DFT results

In4Sn3Pb (space group C222)
functional: MACE-MPA-0 (machine-learned potential)
bulk modulus: 37 GPa

MgIn2Te4 (space group P-42m)
functional: PBEsol+D3(BJ)
remark: without LO-TO splitting
highest zone-center phonon: 286 cm⁻¹

ordered K0.5Rb0.5HF2 (space group I422)
functional: HSE06+BSE
binding energy of the lowest direct exciton: 1.954 eV
energy of the lowest bright exciton: 7.179 eV
refractive index at 589 nm with excitons: 1.430

Na2Ni3 (space group C2/m)
functional: PBEsol
density of states within about 0.4 eV of the Fermi level: 1.112 states/eV per atom
spin polarisation near the Fermi level: -43.08 %
highest zone-centre vibration of the computed cell: 319.4 cm⁻¹
largest spin moment on one atom: 0.426 μB

TiW4 (space group I4/m)
functional: r2SCAN
density: 16.43 g/cm³
mean distance to the nearest neighbour: 2.727 Å
lattice constant a: 7.084 Å
lattice constant c: 3.155 Å
mean distance from the Ti site to its 8 nearest neighbours: 2.762 Å

ZrNb2ReS8 (space group P3m1)
functional: optPBE-vdW
remark: doubtful
volume: 20.6 Å³ per atom

Ni3Ga (space group I4/mmm)
functional: r2SCAN
density of states within about 0.2 eV of the Fermi level: 1.322 states/eV per atom
mean Fermi velocity: 1.818 10⁵ m/s
Drude plasma energy (mean over directions): 4.461 eV
Drude plasma energy (in the basal plane): 3.884 eV
Drude plasma energy (along c): 5.435 eV
resistivity times mean free path, ρλ (mean over directions): 8.393 10⁻¹⁶ Ω m²

zinc-blende BP (space group F-43m), -1.6% uniaxial strain along [001]
functional: HSE06
remark: without LO-TO splitting
highest zone-center phonon: 851 cm⁻¹
measured: unstrained BP (zinc blende, F-43m): highest zone-centre phonon = 794 cm⁻¹ (300 K, Raman scattering)

ordered W0.5Mo0.5O2 (space group Imm2)
functional: PBEsol
lattice constant a: 4.057 Å
lattice constant b: 5.987 Å
density: 5.645 g/cm³
mean distance to the nearest neighbour: 1.887 Å

HfV3Si2C6 (space group P3m1)
functional: HSE06
calculated band gap: 0.00 eV

CsK2Br3 (space group P-3m1)
functional: PBEsol
formation energy: -1.87 eV per atom

NiAu3 (space group P4/mmm)
functional: r2SCAN
resistivity from phonons at 300 K (in the basal plane): 3.522 μΩ cm
resistivity from phonons at 300 K (along c): 3.261 μΩ cm
electron-phonon coupling constant λ: 0.108
electrons' mean free path at 300 K: 30.97 nm

ordered Sr3As1.5P0.5 (space group Cm)
functional: PBEsol
electron effective mass: 0.43 electron masses

IrSb2 (space group Fm-3m)
functional: MACE-MPA-0 (machine-learned potential)
bulk modulus: 114 GPa

Cu2ScGaS4 (space group I-4)
functional: PBEsol
bulk modulus: 84 GPa

In4SnSb (space group P4/mmm)
functional: r2SCAN+SOC
density of states within about 0.2 eV of the Fermi level: 0.488 states/eV per atom